First-principles data

According to TASK, InGaS3 (P61, no. 169) has a computed maximum gap around the Fermi energy of 3.423 eV and a computed energy of the lowest unoccupied state relative to the highest occupied state of 3.423 eV. Experiment gives it a band gap of 2.73 eV (imaging spectroscopic ellipsometry). According to vdW-DF, Bi substituting for Pb (site 1 of 2) in SrCaPb2Te4 (P2/m) (1 in 8) has a computed maximum gap around the Fermi energy of 0.978 eV and a computed energy of the lowest unoccupied state relative to the highest occupied state of 0.046 eV.